At the PET-OMat-S (machine-learned potential) level, Zr3HfO8 (P-4m2) (+1% biaxial strain in the (001) plane) shows an atomic volume of 12 Å³ per atom.

According to DFT (PBEsol), LiW2O6 (Fm-3m) has an atomic volume of 13 Å³ per atom.

At the DFT (PBEsol) level, GaP shows an atomic volume of 20 Å³ per atom. Experiment gives it a volume of 20.24 Å³/atom (diffraction).

According to DFT (PBEsol), MgZn4O5 (Imm2) (uniaxial [010] strain of +1.2%) has an atomic volume of 12 Å³ per atom.

At the DFT (PBEsol) level, Zn2LaTaN4 (I-4m2) shows an atomic volume of 13 Å³ per atom.

At the PET-OMat-S (machine-learned potential) level, InGa2AlAs4 (Cm) (uniaxial [001] strain of +0.75%) shows an atomic volume of 25 Å³ per atom.

At the PET-MAD-S 1.6 (machine-learned potential) level, In2Ga3SbAs4 (R3m) shows an atomic volume of 26 Å³ per atom.

At the DFT-LDA level, Ag2CuSn (P3m1) (under an applied pressure of 5 GPa) shows an atomic volume of 16 Å³ per atom.

At the DFT (r2SCAN) level, VCuCl2F (C2/m) (under an applied pressure of 3 GPa) shows an atomic volume of 17 Å³ per atom.

According to DFT-LDA, WReS4 (P-6m2) has an atomic volume of 17 Å³ per atom.

According to DFT (PBE), Sr2PdO3 (Immm) (+1.5% (100) biaxial strain) has an atomic volume of 16 Å³ per atom. In the lab, unstrained Sr2PdO3 (Immm) shows a volume of 15.05 Å³/atom (diffraction).

According to DFT (PBEsol), LiPF6 (R-3) has an atomic volume of 11 Å³ per atom.